At the CHGNet 0.3.0 (machine-learned potential) level, CeCoGeH in P4/nmm (remark: doubtful: it relaxed to a cell whose proportions differ from the given one's by over 8%) shows a mean atomic volume of 14 Å3/atom. As measured, CeCoGeH (P4/nmm) has a volume of 15.78 Å³/atom (diffraction).

According to r²SCAN+D3(BJ), TaO2 in Fmm2 has a density of states N(E) averaged over approximately EF ± 0.2 eV of 0.534 states/eV per atom and an average Fermi velocity of 2.459 10⁵ m/s.

At the HSE level, Cs2Pb2STe2 in C2/m shows an average electron effective mass of 0.66 m_0.

According to HSE, Ge6SSe4Te in Cm (4.5 GPa) has a mean atomic volume of 21 Å3/atom.